DFT results

[r2SCAN+D3(BJ)] C2Br4 in #14, at a pressure of 2 GPa: V/N = 23.0 A^3/atom
[WC] WRu5Al4 in P4/mmm, at 5 GPa: D(E) averaged from about 0.2 eV below to about 0.2 eV above EF = 0.722 states/eV per atom
[optB88-vdW] Mo2WSnS8 in #38: D(E) averaged from about 0.4 eV below to about 0.4 eV above EF = 0.396 states/eV per atom
[HISS] Ti3FeTe6 in #148: computed energy band gap = 0.00 eV
[r2SCAN+D3(BJ)] TiNb3S4Se4 in #156, at a pressure of 3 GPa: computed energy band gap = 0.00 eV
[r2SCAN+D3(BJ)] In2Ga4TeS3Se2 in Cm: harmonic average of the effective mass of holes over crystal directions = 0.838 m0
[DFT-LDA] Al4NPAs2 in #156, at a pressure of 2 GPa: computed energy band gap = 0.00 eV
[WC] rutile SnO2 in #136: C33 = 375.7 GPa, C44 = 79.61 GPa, polycrystalline Poisson's ratio ν (Hill average) = 0.313, isotropic aggregate VP = 6.491 km s⁻¹, transverse wave speed cT in a polycrystalline solid = 3.384 km s⁻¹, Debye characteristic temperature from elastic data = 484.6 K; vs observed: C33 449.6 GPa (single crystal), C44 103.1 GPa (single crystal, 300 K), Poisson's ratio 0.29 (single crystal, Voigt-Reuss-Hill average of ultrasonic elastic constants), longitudinal speed of sound 6.91 km/s (polycrystal, ultrasonic), transverse speed of sound 3.4 km/s (cassiterite, mean value for mineral), Debye temperature 555 K (single crystal, from elastic constants, from ultrasonic elastic constants)